Ta$_{2}$NaKO$_{6}$ in Fm$\bar{3}$m, no. 225 was studied in MACE-MPA-0+D3(BJ) (machine-learned potential), where its Voigt–Reuss–Hill shear modulus equals 110.7 GPa, its VRH Young's modulus equals 277.2 GPa, its elastic stiffness c11 equals 409.0 GPa, its elastic stiffness c12 equals 75.64 GPa, its elastic stiffness c44 equals 83.63 GPa and its Poisson's ratio (Voigt–Reuss–Hill average) equals 0.253.
Zn$_{6}$S$_{3}$Se$_{2}$Te in P$\bar{4}$m2, no. 115 was studied in PET-OMat-S (machine-learned potential), where its Voigt–Reuss–Hill shear modulus equals 28.46 GPa, its VRH Young's modulus equals 73.49 GPa, its elastic stiffness c11 equals 106.7 GPa, its elastic stiffness c12 equals 23.98 GPa, its elastic stiffness c13 equals 46.35 GPa and its elastic stiffness c33 equals 81.37 GPa.
Within HSE06, PdNi$_{3}$Ru$_{4}$P$_{4}$ in P$\bar{4}$3m, no. 215 is found to have a Voigt–Reuss–Hill shear modulus of 102.3 GPa, a VRH Young's modulus of 269.8 GPa, a frequency of the highest optical mode at Γ in the computed cell of 465.4 cm⁻¹, a mixing enthalpy with respect to F$\bar{4}$3m RuPdP and F$\bar{4}$3m RuNiP of 16.09 meV per atom, a Poisson's ratio (Voigt–Reuss–Hill average) of 0.319 and a longitudinal sound speed in the polycrystalline material of 6.659 km/s.
MoW$_{2}$Al$_{3}$ in P2/m, no. 10 was studied in EAM (force field), where its Voigt–Reuss–Hill shear modulus equals 43.08 GPa, its VRH Young's modulus equals 114.0 GPa, its Poisson's ratio (Voigt–Reuss–Hill average) equals 0.323, its longitudinal sound speed in the polycrystalline material equals 4.307 km/s, its transverse wave speed c$_{T}$ in a polycrystalline solid equals 2.203 km/s and its θ$_{D}$ from elastic constants equals 285.9 K.
Within PET-MAD-S 1.6+D3(BJ) (machine-learned potential), AlAsSiSe in P3m1, no. 156 is found to have a Voigt–Reuss–Hill shear modulus of 23.82 GPa, a VRH Young's modulus of 58.62 GPa, an elastic stiffness c11 of 119.6 GPa, an elastic stiffness c12 of 28.86 GPa, an elastic stiffness c13 of 12.22 GPa and an elastic stiffness c33 of 37.16 GPa.
Al3Ga2Sb2As3 in Cm was studied in PBEsol, where its Voigt–Reuss–Hill shear modulus equals 35.89 GPa, its VRH Young's modulus equals 90.50 GPa, its frequency of the highest optical mode at Γ in the computed cell equals 349.4 cm⁻¹, its mixing enthalpy with respect to Cm Al$_{5}$Sb$_{2}$As$_{3}$ and Cm Ga$_{5}$Sb$_{2}$As$_{3}$ equals -9.920 meV per atom, its Poisson's ratio (Voigt–Reuss–Hill average) equals 0.261 and its hardness (Vickers, empirical estimate) equals 5.420 GPa.
Within PET-MAD-S 1.6 (machine-learned potential), InNaCs$_{2}$I$_{4}$ in P2/m, no. 10 is found to have a Voigt–Reuss–Hill shear modulus of 5.93 GPa, a VRH Young's modulus of 15.34 GPa, a Poisson's ratio (Voigt–Reuss–Hill average) of 0.292, a longitudinal sound speed in the polycrystalline material of 2.229 km/s, a transverse wave speed c$_{T}$ in a polycrystalline solid of 1.207 km/s and a θ$_{D}$ from elastic constants of 111.6 K.
Within r2SCAN, fergusonite NbYO$_{4}$ in C2/c, no. 15 is found to have a Voigt–Reuss–Hill shear modulus of 64.81 GPa, a VRH Young's modulus of 170.3 GPa, a frequency of the highest optical mode at Γ in the computed cell of 812.1 cm⁻¹, a Poisson's ratio (Voigt–Reuss–Hill average) of 0.314, a longitudinal sound speed in the polycrystalline material of 6.571 km/s and a transverse wave speed c$_{T}$ in a polycrystalline solid of 3.424 km/s.
Ge$_{3}$Sn$_{2}$S$_{5}$Se$_{5}$ in P3m1, no. 156 was studied in rVV10, where its Voigt–Reuss–Hill shear modulus equals 16.19 GPa, its VRH Young's modulus equals 42.28 GPa, its elastic stiffness c11 equals 99.05 GPa, its elastic stiffness c12 equals 38.46 GPa, its elastic stiffness c13 equals 20.94 GPa and its elastic stiffness c33 equals 30.83 GPa.
Within PET-MAD-S 1.6 (machine-learned potential), CdLiRbS$_{2}$ in P3m1, no. 156 is found to have a Voigt–Reuss–Hill shear modulus of 19.81 GPa, a VRH Young's modulus of 50.02 GPa, an elastic stiffness c11 of 62.14 GPa, an elastic stiffness c12 of 23.61 GPa, an elastic stiffness c13 of 20.85 GPa and an elastic stiffness c33 of 61.51 GPa.
Within MACE-MPA-0 (machine-learned potential), AlNb2Mo3 in Cmmm is found to have a Voigt–Reuss–Hill shear modulus of 59.11 GPa, a VRH Young's modulus of 162.1 GPa, a Poisson's ratio (Voigt–Reuss–Hill average) of 0.371, a longitudinal sound speed in the polycrystalline material of 5.836 km/s, a transverse wave speed c$_{T}$ in a polycrystalline solid of 2.643 km/s and a θ$_{D}$ from elastic constants of 349.4 K.
Within PET-OMAD-S (machine-learned potential), chalcopyrite GaAgS$_{2}$ is found to have a Voigt–Reuss–Hill shear modulus of 20.23 GPa, a VRH Young's modulus of 55.24 GPa, an elastic stiffness c11 of 88.95 GPa, an elastic stiffness c12 of 64.01 GPa, an elastic stiffness c13 of 58.10 GPa and an elastic stiffness c33 of 80.43 GPa. In experiments on GaAgS2 (I-42d), the shear modulus is 19 GPa, the Young's modulus is 52 GPa, the C11 is 87.9 GPa (chalcopyrite, Brillouin scattering), the C12 is 56 GPa (average of published measurements), the C13 is 59.6 GPa (average of published measurements) and the C33 is 75.8 GPa (tetragonal, single crystal, 298 K).